First-principles data

We ran DFT-LDA on ordered Sc2Se1.5Te1.5 (R-3m) (remark: doubtful: it includes the strain energy of another functional's geometry) and found that its formation energy is -1.48 eV/atom. When Ba2UMnS6 (Fm-3m) (under uniaxial strain of +1.5% in the [110] direction, other dimensions fixed) is calculated with HISS, the largest spin moment on one atom is 4.169 μB. When Mn2PdAuSb2 (P-4m2) is calculated with MACE-MPA-0 (machine-learned potential) (remark: without LO-TO splitting), the highest zone-center phonon frequency is 168 cm-1. We ran DFT (r2SCAN) on Ba7Sc3N2 (I4/mmm) and found that its density is 3.828 g/cm³, its mean distance to the nearest neighbour is 2.876 Å, its lattice constant a is 5.042 Å, its lattice constant c is 38.38 Å and its mean distance from the Sc site to its first shell of neighbours is 3.985 Å. When Cr2PdTe6 (P-31m) (+1% uniaxial strain along [11-20]) is calculated with OFR2, the net magnetic moment is 0.58 μB/atom. When Hf3Mo2C2N3 (R3m) (external pressure of 7.5 GPa) is calculated with r2SCAN-L, the density of states within about 0.2 eV of the Fermi level is 0.373 states/eV per atom. When Cu4Ca2SiGeS8 (Amm2) is calculated with DFT (PBEsol), the mean electron effective mass is 0.27 m_e. We ran DFT (PBEsol) on C12H30I4N2 (C2/m) and found that its lowest optical phonon at the zone centre (negative if imaginary) is 27.22 cm⁻¹, its mean electronic relative permittivity is 3.397 and its long-wavelength refractive index (mean over directions) is 1.843. We ran LMBJ on SrTaH7 (P21/m) (external pressure of 6 GPa) (remark: doubtful) and found that its hole mass (harmonic mean over directions) is 2.604 m_e. When FeNi5As (P4/mmm) (external pressure of 7.5 GPa) is calculated with DFT (PBEsol), the volume is 11.3 Å³/atom. When La2Mg6SiGe (Amm2) is calculated with hybrid DFT (HSE06), the formation energy is -0.37 eV/atom. When WAlO4 (C2/m) is calculated with DFT (r2SCAN) (remark: doubtful), the hole mass (harmonic mean over directions) is 5.099 m_e. We ran DFT (PBEsol) on Sc3P2Bi (P63/mmc) and found that its volume is 20.4 Å³/atom. When Hf2SnS4Te2 (P3m1) (-0.8% biaxial strain in the (0001) plane) is calculated with r2SCAN-L, the density of states within about 0.2 eV of the Fermi level is 0.213 states/eV per atom. We ran r2SCAN+rVV10 on In2Ga2P3As (Pm) (+1.5% biaxial strain in the (001) plane, other dimensions held) and found that its mean electron effective mass is 0.08 m_e. When InBi2 (P6/mmm) (under uniaxial strain of +1.6% in the [1-100] direction, other dimensions fixed) is calculated with DFT (PBEsol) (remark: doubtful), the mean Fermi velocity is 10.29 10⁵ m/s and the energy relative to the unstrained cell is 1.079 meV/atom. When La2PdAs2 (P63/mmc) is calculated with PET-OMAD-S (machine-learned potential), the lowest optical phonon at the zone centre (negative if imaginary) is 34.84 cm⁻¹. When Mg2Y3Sn (P-3m1) (on the lattice of Mg2Y3Al) is calculated with DFT-LDA, the density of states within about 0.2 eV of the Fermi level is 0.768 states/eV per atom. We ran DFT (r2SCAN) on Ti4Ag3Au5 (Imm2) and found that its density of states within about 0.4 eV of the Fermi level is 0.409 states/eV per atom. We ran DFT (r2SCAN) on AgCu2Sn4 (C2/m) and found that its formation energy is 0.10 eV/atom. We ran DFT (r2SCAN) on Y4CNS2 (P2/m) (+1.6% equibiaxial strain in (001)) and found that its lattice constant a is 6.455 Å, its lattice constant b is 3.731 Å, its lattice constant c is 6.582 Å, its density is 4.941 g/cm³, its mean distance to the nearest neighbour is 2.588 Å and its shortest distance from N to its first shell of neighbours is 2.525 Å. When Mn2CoSi (I4/mmm) is calculated with SevenNet-l3i5 (machine-learned potential), the bulk modulus is 169 GPa. When trigonal Ge2Bi2Te5 (-1.6% equibiaxial strain in (0001)) is calculated with r2SCAN+rVV10, the strain normal to the (0001) plane is 1.536 %. When molybdenum trioxide-II (uniaxial strain ε = -1.5% along [100]) is calculated with r2SCAN+rVV10, the longest distance from Mo to its first shell of neighbours is 1.940 Å and the mean transverse strain is 0.438 %. When CdInSbTe (R3m) is calculated with DFT (PBEsol), the volume is 34.5 Å³/atom. When Ir2Bi5O12 (C2/m) is calculated with vdW-DF3-opt2, the density of states within about 0.4 eV of the Fermi level is 0.327 states/eV per atom. We ran optB88-vdW on TiAu6Pb (C2/m) and found that its density of states within about 0.2 eV of the Fermi level is 0.460 states/eV per atom. We ran PET-OMAD-S (machine-learned potential) on CuTi2Sb3 (P-4m2) (+1.8% shear deformation between [100] and [001]) and found that its energy relative to the unstrained cell is 0.990 meV/atom and its shear stress is 0.885 GPa. When Co4PdNi (Amm2) is calculated with DFT (r2SCAN), the formation energy is 0.04 eV/atom. We ran DFT (r2SCAN) on ZrFeRhTl (F-43m) and found that its volume is 16.4 Å³/atom. When C9H5N (P-1) is calculated with r2SCAN+rVV10, the volume is 10.7 Å³/atom. In experiments on C9H5N (P-1), the volume is 11.28 Å³/atom (120 K, diffraction). When Rb3TcO4 (I-42m) is calculated with mBJ (remark: doubtful), the hole mass (harmonic mean over directions) is 8.236 m_e.